First-principles data

Calculations on tetragonal HfMn4Al8 (I4/mmm, no. 139) with DFT (PBE) yield a volume per atom of 14 Å³ per atom. With CHGNet 0.3.0 (machine-learned potential), we obtain for rhombohedral W2RhCoAl4 (R-3m, no. 166) (P = 12 GPa) a volume per atom of 13 Å³ per atom. Calculations on trigonal Cr2WMoN4 (P-3m1, no. 164) (P3m1 atomic arrangement with 18% mixed pairs) with DFT (PBE) yield a theoretical density of 9.964 g cm⁻³ and a mean nearest-neighbor separation of 2.075 Å. Calculations on rhombohedral Li2Pd3SN8 (R-3m, no. 166) with MACE-MPA-0 (machine-learned potential) yield a volume per atom of 11 Å³ per atom. When unstrained BaTiO3 (P4mm) is measured, the smallest direct gap is 3.05 eV (298 K, optical absorption). Calculations on tetragonal perovskite barium metatitanate (ε_biax = -1.2% in the (001) plane) with GW (G0W0@PBE) yield a theoretical Eg (direct) of 4.089 eV. With DFT (PBE), we obtain for monoclinic HfZr2SnS8 (C2/m, no. 12) a mean bond length between the Zr site and its 6 nearest neighbours of 2.584 Å. Calculations on HfSiO4 (Ima2) (-0.5% uniaxial strain along [100]) with SevenNet-0 (machine-learned potential) yield an E_strained − E_unstrained of 0.136 meV atom⁻¹ and a uniaxial stress (tension positive) of -0.345 GPa. Calculations on B3PAs2 (Imm2) (+2.4% biaxial strain in the (100) plane) with DFT (PBEsol) yield a volume per atom of 13 Å³ per atom. With optB88-vdW, we obtain for double perovskite Rb2NaInF6 (remark: doubtful) a mh* (harmonic average over directions) of 3.451 m₀. Calculations on MgMn2Cu13Sn11 (C2) with DFT (PBE) yield a formation energy from the elements of 0.0 eV per atom. With DFT (PBE), we obtain for orthorhombic TiVSi4 (F222, no. 22) a volume per atom of 13 Å³ per atom. Calculations on tetragonal KScNb2O6 (P4/mmm, no. 123) with optB86b-vdW yield a N(E) within ~0.2 eV of EF of 0.509 states/eV per atom. Calculations on orthorhombic FeNiH4 (Cmmm, no. 65) with DFT (r2SCAN) yield a N(E) within ~0.2 eV of EF of 0.271 states/eV per atom, a spin polarization P close to the Fermi level of -47.44 % and a largest on-site spin moment of 2.436 Bohr magnetons. Calculations on Ga2ScBN4 (P3m1) with rev-vdW-DF2 yield a theoretical density of 5.195 g cm⁻³, a mean nearest-neighbor separation of 1.810 Å, a cell length a of 3.045 Å, a c lattice constant of 10.00 Å and a mean bond length between the Sc site and its 3 nearest neighbours of 2.044 Å. With DFT (r2SCAN), we obtain for tetragonal ZrTaC2 (P4/mmm, no. 123) a single-crystal elastic constant C13 of 123.3 GPa, a single-crystal elastic constant C33 of 608.2 GPa, a single-crystal elastic constant C44 of 189.2 GPa, an isotropic Poisson ratio (VRH) of 0.208, a longitudinal acoustic velocity (polycrystalline average) of 7.364 km/s and a polycrystalline shear wave velocity of 4.473 km/s. With DFT-LDA, we obtain for RuAg4 (P-1) (remark: not the ground state) a formation energy from the elements of 0.4 eV per atom. With DFT (r2SCAN), we obtain for orthorhombic Ti2NbVSi4 (Pmmm, no. 47) ((001) in-plane biaxial strain of +3%, no out-of-plane cell relaxation) a N(E) within ~0.2 eV of EF of 0.561 states/eV per atom. With MACE-MPA-0 (machine-learned potential), we obtain for monoclinic AgGaSeTe (Cc, no. 9) a formation energy from the elements of -0.4 eV per atom. Calculations on hexagonal Li8SiO6 (octalithium silicate) (P6_3cm, no. 185) with DFT (PBEsol) yield a theoretical Eg of 4.6 eV. With PBEsol+D3(BJ), we obtain for trigonal Ga2AlP2As (P3m1, no. 156) an electron effective mass of 0.14 m₀. With DFT (PBE), we obtain for trigonal Ba2CrVS6 (P-3m1, no. 164) a magnetization M of 0.3 μB/atom. With DFT (PBE), we obtain for trigonal Zn2SeTe (P3m1, no. 156) (+4.5% [11-20]/[1-100] shear strain) a mean nearest-neighbor separation of 2.529 Å, a smallest first-neighbour distance of selenium of 2.485 Å and a longest Se–neighbour distance in the first coordination sphere of 2.572 Å. With PET-OMAD-S (machine-learned potential), we obtain for VNbCSi (R3m) a single-crystal elastic constant C11 of 261.7 GPa, a single-crystal elastic constant C12 of 128.7 GPa, a single-crystal elastic constant C13 of 144.4 GPa, a single-crystal elastic constant C33 of 334.9 GPa and a single-crystal elastic constant C44 of -7.45 GPa. Calculations on W6HgSiSe6 (P-6) with DFT (PBE) yield a formation energy from the elements of 0.0 eV per atom. With MACE-MPA-0 (machine-learned potential), we obtain for hexagonal AgSn (P-6m2, no. 187) (at the lattice parameters of AgAl) (remark: without LO-TO splitting) a highest-frequency Γ mode without LO–TO splitting of 251 cm⁻¹. With optB86b-vdW, we obtain for orthorhombic WMo (Amm2, no. 38) a N(E) within ~0.2 eV of EF of 0.543 states/eV per atom. With PET-OMat-S (machine-learned potential), we obtain for monoclinic Nb3Ru3SnGeSi2 (Pm, no. 6) a min. optical phonon freq. at Γ (imag. as negative) of 81.27 cm⁻¹. With PW91, we obtain for S (C2/m) (at 4.5 GPa) an average band velocity magnitude at EF of 6.101 10⁵ m/s. Calculations on orthorhombic Sn2ZrTiO6 (Amm2, no. 38) with DFT (PBE) yield an electron effective mass of 0.33 m₀. Experiment gives LuFe2O4 (charge-ordered layered rhombohedral-derived, R-3m) a saturation moment per atom of 0.4143 μB (magnetisation). With DFT (PBE), we obtain for LuFe2O4 (R-3m) (spins ferromagnetic) a magnetization M of 1.3 μB/atom. With rSCAN, we obtain for MoPAs (Cm) (+1.6% uniaxial strain along [100]) a N(E) within ~0.2 eV of EF of 0.278 states/eV per atom. Calculations on monoclinic Al5InP4As2 (Cm, no. 8) with DFT (PBEsol) yield a volume per atom of 22 Å³ per atom.